First-principles data

## 10H-silicon carbide in P3m1, no. 156
DFT (PBEsol) results
calculated band gap: 1.9 eV
experiment: SiC (6H, P63mc): band gap = 2.9 eV (298 K)

## ZrHf<sub>3</sub>S<sub>8</sub>, sheet
HSE06 hybrid DFT results
calculated band gap: 2.1 eV

## Sr<sub>2</sub>ZrSnO<sub>6</sub> in Pmm2, no. 25
DFT (PBE) results
calculated band gap: 2.4 eV

## KNaGa<sub>2</sub>Te<sub>4</sub> in I422, no. 97, -1% [110] uniaxial strain
HSE06 hybrid DFT results
calculated band gap: 1.1 eV

## AlGa<sub>2</sub>N<sub>3</sub> in Cc, no. 9, -1% [100] uniaxial strain
PBE0@PBE results
calculated band gap: 4.5 eV
experiment: AlGa2N3 (alloy, P63mc): band gap = 4.09 eV (film, photoluminescence peak)

## NbP (niobium phosphide) in I4<sub>1</sub>md, no. 109, (001) in-plane biaxial strain of +0.75%
DFT (PBE) results
calculated band gap: 0.0 eV
experiment: unstrained NbP (I41md): band gap = 0 eV (a metal, no gap)

## TlGaTi<sub>2</sub>S<sub>6</sub> in Pmm2, no. 25, (001) in-plane biaxial strain of +0.8%
SCAN results
calculated band gap: 0.3 eV

## HfSnS<sub>4</sub> in P-3m1, no. 164, (0001) in-plane biaxial strain of +1.6%
GW (G₀W₀@PBE) results
calculated band gap: 1.8 eV

## GeSi<sub>2</sub>O<sub>6</sub> in C222, no. 21
DFT-LDA results
calculated band gap: 4.3 eV

## LaTaSe4 in Cmc21, at 0.5 GPa
DFT (PBE) results
calculated band gap: 0.0 eV

## W<sub>4</sub>S<sub>5</sub>Te<sub>3</sub> in Pm, no. 6
PBE+D3(BJ) results
calculated band gap: 0.2 eV

## AlGaAs2 in Pmn21
HSE06 hybrid DFT results
calculated band gap: 1.8 eV

## V<sub>3</sub>Nb<sub>3</sub>Si<sub>2</sub> in R32, no. 155
r2SCAN meta-GGA results
calculated band gap: 0.0 eV

## Na<sub>5</sub>LiS<sub>6</sub> in Amm2, no. 38
HSE06@PBE results
calculated band gap: 1.7 eV

## MoS<sub>2</sub> (molybdenum disulfide), sheet
HSE06 hybrid DFT results
calculated band gap: 2.3 eV

## W<sub>3</sub>MoSe<sub>8</sub> in Pmm2, no. 25, +3.6% [010] uniaxial strain
PBE+D3(BJ) results
calculated band gap: 1.0 eV

## wurtzite BP in P63mc, -3% uniaxial strain along [11-20]
DFT (PBE) results
calculated band gap: 0.7 eV
experiment: unstrained BP (F-43m): band gap = 2.1 eV

## ScGaAl2N4 in P-42m, +0.75% shear strain between [001] and [100]
DFT-LDA results
calculated band gap: 3.1 eV

## TiTaRuCo in P4mm, no. 99, (110) in-plane biaxial strain of +2%
DFT (PBE) results
calculated band gap: 0.0 eV

## Ni<sub>4</sub>TiSnO<sub>8</sub> in F-43m, no. 216
HSE06 hybrid DFT results
remark: not the ground state
calculated band gap: 2.8 eV

## CaMg<sub>2</sub>As<sub>2</sub> in P-3m1, no. 164, (0001) in-plane biaxial strain of +0.8%
GW (G₀W₀@PBE) results
calculated band gap: 2.0 eV

## Li<sub>4</sub>H<sub>3</sub>O<sub>3</sub>Br in P2<sub>1</sub>/m, no. 11
PBE+D3(BJ) results
calculated band gap: 4.6 eV

## Cd<sub>5</sub>S<sub>4</sub>Se in Cm, no. 8, +3% biaxial strain in (010), no Poisson relaxation
PBE0@PBE results
calculated band gap: 2.2 eV

## WMoS<sub>4</sub> in P-6m2, no. 187, (0001) in-plane biaxial strain of -1.5%
GW (G₀W₀@PBE) results
calculated band gap: 1.4 eV
experiment: unstrained WMoS4 (alloy, P63/mmc): band gap = 1.4 eV (photoluminescence at ambient conditions)

## AgCu<sub>3</sub>Se<sub>2</sub> in R-3m, no. 166
LAK results
calculated band gap: 0.0 eV

## CaSrHf<sub>2</sub>O<sub>6</sub> in Pmm2, no. 25
DFT (PBE) results
calculated band gap: 3.7 eV

## rock-salt strontium telluride in Fm-3m, no. 225
DFT-LDA results
calculated band gap: 1.4 eV
experiment: smallest direct gap = 3.6 eV (optical spectroscopy)

## rhombohedral barium titanate in R3m, no. 160
B3LYP results
calculated band gap: 4.3 eV
experiment: BaTiO3 (P4mm): band gap = 3.1 eV (single crystal)

## SrSnO<sub>3</sub> (strontium stannate) in Imma, no. 74, (001) in-plane biaxial strain of +0.75%
DFT (PBE) results
calculated band gap: 1.6 eV
experiment: unstrained SrSnO3 (perovskite, Pnma): optical gap = 4.06 eV

## In2Si2O7 in C2/m
r2SCAN meta-GGA results
calculated band gap: 3.3 eV

## Nb<sub>2</sub>TiMoS<sub>8</sub> in Cm, no. 8
HSE06 hybrid DFT results
calculated band gap: 0.0 eV

## LiSi<sub>2</sub>N<sub>3</sub> in Cmc2<sub>1</sub>, no. 36
DFT (PBEsol) results
calculated band gap: 5.0 eV
experiment: band gap = 6.4 eV (powder)